hybrid DFT (HSE06) gives LiAuSe [No. 63] a formation enthalpy of -0.73 eV atom⁻¹. r2SCAN+rVV10 predicts that Fe3GeTe2 [No. 194] has a formation enthalpy of -0.08 eV atom⁻¹. hybrid DFT (HSE06) gives Nb2Ni [No. 65] (Amm2 order) (remark: doubtful: it includes the strain energy of another functional's geometry) a formation enthalpy of 0.05 eV atom⁻¹. DFT-PBEsol gives Cd3HgSeS3 [Imm2] a formation enthalpy of -0.49 eV atom⁻¹. RPA@r2SCAN predicts that NiTaMo4 [No. 65] has a formation enthalpy of 0.12 eV atom⁻¹. SCAN+rVV10 predicts that Ba3Bi2O7 [No. 139] (remark: doubtful: it includes the strain energy of another functional's geometry) has a formation enthalpy of -2.17 eV atom⁻¹. hybrid DFT (HSE06) gives ordered Be2Hf0.25Ti0.75 [No. 69] (remark: doubtful: it includes the strain energy of another functional's geometry) a formation enthalpy of -0.16 eV atom⁻¹. DFT-PBEsol gives ordered In0.5Al0.5S [No. 166] a formation enthalpy of -0.78 eV atom⁻¹. DFT (LDA) gives C2H7N3Se2 [No. 2] (remark: doubtful: it includes the strain energy of another functional's geometry) a formation enthalpy of -0.13 eV atom⁻¹. DFT-PBEsol gives Cu5Li4 [I4/mmm] a formation enthalpy of 0.01 eV atom⁻¹. DFT (r2SCAN) gives AgHg5Cu [No. 107] a formation enthalpy of 0.13 eV atom⁻¹. Experiment gives TaS2 (P63/mmc) a formation enthalpy of -354 kJ/mol (powder, Kubaschewski's thermochemical tables). RPA@r2SCAN gives TaS2 [R-3m] (remark: doubtful: it includes the strain energy of another functional's geometry) a formation enthalpy of -1.20 eV atom⁻¹.